{"formula": "AlW7", "sg": "P4/mmm", "xc": "DFT-HSE06", "remark": "doubtful: it includes the strain energy of another functional's geometry", "enthalpy of formation [eV atom⁻¹]": 0.1}
{"formula": "Fe5Pt3", "sg": "I-4m2", "case": "at a pressure of 1.5 GPa", "xc": "DFT-PBEsol", "DOS near E_F (about ±0.2 eV) [states/eV per atom]": 1.020, "spin polarization P close to the Fermi level [%]": -30.35, "highest spin magnetic moment among all atomic sites [μB]": 2.855}
{"formula": "GaAlSb2", "sg": "Cm", "xc": "DFT (LDA)", "DOS near E_F (about ±0.2 eV) [states/eV per atom]": 0.391, "avg. Fermi velocity v_F [10⁵ m/s]": 9.992}
{"formula": "ordered Ga0.5Al0.5P0.5As0.5", "sg": "P3m1", "case": "(0001)-plane biaxial strain: +3%, cell clamped out of plane", "xc": "LDA (VWN)", "reciprocal of the direction-averaged inverse hole effective mass [mₑ]": 0.158}
{"formula": "Si5Ge6C", "sg": "P3m1", "case": "uniaxial strain ∥ [0001]: +1.5%", "xc": "SOGGA", "theoretical band-gap energy [eV]": 0.0}
{"formula": "platinum monoxide (PtO)", "sg": "P63mc", "xc": "OFR2", "cell volume per atom [Å^3/atom]": 12, "observed": "PtO (P42/mmc): volume = 12.34 Å³/atom (diffraction)"}
{"formula": "copper(I) dicyanamide (CuC2N3)", "sg": "Pnma", "case": "biaxially strained by -2% in the (001) plane", "xc": "DFT-r2SCAN", "first-shell Cu bond distance (max.) [angstrom]": 1.816}
{"formula": "CrV3P4", "sg": "Pm", "case": "biaxially strained by -2% in the (001) plane", "xc": "DFT-r2SCAN", "half-trace of the in-plane stress tensor (compression negative) [GPa]": -6.111}
{"formula": "BaS", "sg": "P63/mmc", "case": "+4.5% shear strain between [0001] and [11-20]", "xc": "DFT-r2SCAN", "E_strain [meV/atom]": 5.001, "shearing stress [GPa]": 1.088}
{"formula": "FeN3O3Br", "sg": "P63mc", "case": "at 1 GPa", "xc": "DD-r2SCANH", "theoretical E_g^dir [eV]": 3.810}
{"formula": "SrRuTeO6", "sg": "P312", "xc": "MACE-MPA-0+D3(BJ) (machine-learned potential)", "remark": "without LO-TO splitting", "highest-frequency Γ mode without LO–TO splitting [cm-1]": 601}
{"formula": "Ta2TiSiC4", "sg": "P3m1", "case": "biaxially strained by -2% in the (10-10) plane", "xc": "DFT-HSE06", "cell volume per atom [Å^3/atom]": 13}
{"formula": "CoPtPdSi3", "sg": "P4mm", "case": "at 15 GPa", "xc": "DFT-PBEsol", "DOS near E_F (about ±0.2 eV) [states/eV per atom]": 0.475}
{"formula": "WPt5", "sg": "P4/mmm", "case": "at a pressure of 5 GPa", "xc": "DFT-r2SCAN", "a-axis lattice constant [angstrom]": 2.748, "lattice parameter c [angstrom]": 12.00, "D_calc [g/cm3]": 21.24, "average nearest-neighbor distance ⟨d_NN⟩ [angstrom]": 2.739, "minimum distance from W to its nearest neighbors [angstrom]": 2.730, "first-shell W bond distance (max.) [angstrom]": 2.748}
{"formula": "YAuOS", "sg": "Cmme", "case": "(001)-plane biaxial strain: +2%, cell clamped out of plane", "xc": "GLLB-SC", "reciprocal of the direction-averaged inverse hole effective mass [mₑ]": 0.427}
{"formula": "gallium iron oxide (FeGaO3)", "sg": "P63/mmc", "case": "↑↓↑↓ spin order", "xc": "DFT-PBEsol", "highest spin magnetic moment among all atomic sites [μB]": 4.055, "energy difference E − E(ferromagnetic start) [meV per Fe atom]": -6.382, "observed": "FeGaO3 (Pc2_1n, Pna21): ordered moment = 3.9 μB (for Fe, Fe1 site)"}